Computed values

Compound & Space group & System & observed & Functional & Result \\
\hline
WAl$_2$ intermetallic & #63 & - & - & DFT-PBE & net magnetic moment μ 0.00 Bohr magnetons per atom \\
strontium cobalt vanadate & #110 & - & - & r2SCAN+U & bulk elastic modulus 94 GPa \\
rubidium iron telluride RbFeTe$_2$ & #12 & - & - & r2SCAN+rVV10 & theoretical lowest direct bandgap 0.79 eV \\
copper indium tin sulfide CuInSnS$_4$ & #74 & - & CuInSnS4 (cubic, Fd-3m): density 4.906 g/cm³ (calculated from X-ray cell) & DFT-r2SCAN & D$_{calc}$ 4.85 g/cm³; formation energy ΔE$_{cp}$ relative to the most competing phases -17 meV per atom; cohesive energy 3.63 eV per atom \\
YNiCu$_4$ intermetallic & #187 & - & - & DFT-r2SCAN & shear elastic modulus 54.8 GPa; modulus of elasticity in tension 144 GPa \\
LiBaSF(100) surface & #129 & - & - & DFT-r2SCAN & ionisation potential (IP) with the slab's exchange-correlation functional 4.83 eV; electron affinity (EA) from the exchange-correlation functional used for the slab 0.76 eV \\
NaAuSO$_4$ & #15 & - & - & DFT-r2SCAN & heat of formation -1.31 eV per atom \\
FePd$_3$ intermetallic & #59 & - & FePd3 (Pm-3m): formation enthalpy -63.99 kJ/mol (high-temperature direct synthesis calorimetry) & DFT-r2SCAN & heat of formation -0.15 eV per atom \\
Hf$_7$O$_8$N$_4$ & #1 & compare: mixture & - & DFT-PBEsol & volume calculated with the PBEsol functional 11.79 Å³/atom; E$_f$ (PBEsol) -2.862 eV per atom \\
sodium gallium hydride NaGa$_2$H$_7$ & #4 & - & - & DFT-r2SCAN & bulk elastic modulus 6 GPa \\
CaH(BH$_4$) & #12 & - & - & DFT-PBEsol & theoretical band-gap energy 3.69 eV \\
CoSi(OH)$_6$ & #1 & - & - & r2SCAN+rVV10 & theoretical band-gap energy 1.77 eV \\
molybdenum ruthenium phosphide MoRuP & #62 & without spin polarization & - & DFT-r2SCAN & D$_{calc}$ 9.39 g/cm³; cohesive energy 5.66 eV per atom; DOS at E$_F$ 0.788 per eV per atom \\
dipotassium tetrafluorozincate & #227 & compare: structure & - & LDA against the same structure & relative energy ΔE$_{LDA}$ with respect to the trial's reported lower-energy structure 118 meV per atom \\
LiIrSe2 & P-3m1 & - & - & DFT-HSE06 & theoretical lowest direct bandgap 1.80 eV \\
lithium europium fluoride LiEuF$_3$ & #194 & - & - & r2SCAN+U, with Eu²⁺ and U = 5 eV & E$_g$ (r2SCAN+U, 4f electrons included) 2.32 eV \\